{"formula": "Pb₂Sn₂HgS₅", "sg": "Cm, monoclinic", "case": "ε_biax = +0.75% in the (010) plane", "xc": "DFT (r2SCAN)", "softest optical mode frequency at q = 0 (negative if unstable) [1/cm]": 26.10}
{"formula": "β-MoGe₂", "sg": "I4/mmm, tetragonal", "case": "+0.8% uniaxial strain parallel to [001]", "xc": "SevenNet-0 (machine-learned potential)", "strain energy Es [meV atom⁻¹]": 0.546, "σ (uniaxial, tension positive) [GPa]": 1.393}
{"formula": "TaNbPd₂", "sg": "P4mm, tetragonal", "xc": "PET-MAD-S 1.6 (machine-learned potential)", "softest optical mode frequency at q = 0 (negative if unstable) [1/cm]": 126.4}
{"formula": "GaAl₅P₃As₃", "sg": "Pmm2, orthorhombic", "xc": "hybrid DFT (HSE06)", "calculated electronic band gap [eV]": 1.82}
{"formula": "Nb₅Sn", "sg": "Cmmm, orthorhombic", "xc": "PET-OMAD-S (machine-learned potential)", "volume [Å³/atom]": 18.0}
{"formula": "CaAgP", "sg": "P6₃/mmc, hexagonal", "xc": "DFT (PBEsol)", "volume [Å³/atom]": 20.2, "observed": "CaAgP (P-62m): volume 19.93 Å³/atom (diffraction)"}
{"formula": "HfRuIrAl", "sg": "F4̄3m, cubic", "xc": "DFT (r2SCAN)", "ΔHf [eV atom⁻¹]": -1.08}
{"formula": "YMgAl", "sg": "Imma, orthorhombic", "xc": "AM05", "volume [Å³/atom]": 22.4}
{"formula": "LiIrTe₂", "sg": "P6₃/mmc, hexagonal", "xc": "vdW-DF3-opt2", "remark": "doubtful: the gap is so narrow that the bands may be inverted", "harmonic mean of the directional hole effective masses [m_e]": 0.479}
{"formula": "Ti₂Co₃Al", "sg": "R3̄m, rhombohedral", "xc": "PET-OMat-S (machine-learned potential)", "incompressibility [GPa]": 171}
{"formula": "MgCd₂S₃", "sg": "Immm, orthorhombic", "case": "strained +4.5% in shear between [010] and [001]", "xc": "DFT (r2SCAN)", "remark": "without LO-TO splitting", "ω_max(Γ) [1/cm]": 263}
{"formula": "Zr₂TiAu", "sg": "P4/mmm, tetragonal", "case": "ε_biax = +0.8% in the (100) plane", "xc": "DFT (PBEsol)", "remark": "without LO-TO splitting", "ω_max(Γ) [1/cm]": 239}
{"formula": "HgO", "sg": "P3₂21, trigonal", "case": "ε_biax = +4.5% in the (112̄0) plane", "xc": "r2SCAN+D3(BJ)", "volume [Å³/atom]": 17.1, "observed": "unstrained HgO (Imm2): volume 16.13 Å³/atom (diffraction)"}
{"formula": "ZrTiGe₂O₈", "sg": "Immm, orthorhombic", "case": "under 5 GPa pressure", "xc": "SG4", "volume [Å³/atom]": 10.3}
{"formula": "K₃BiTe₄", "sg": "I4̄3m, cubic", "xc": "PET-OMat-S (machine-learned potential)", "remark": "without LO-TO splitting", "ω_max(Γ) [1/cm]": 138}
{"formula": "NbIrCo", "sg": "P63/mmc", "case": "+2.4% uniaxial strain along [11-20]", "xc": "DFT (r2SCAN)", "calculated electronic band gap [eV]": 0.00}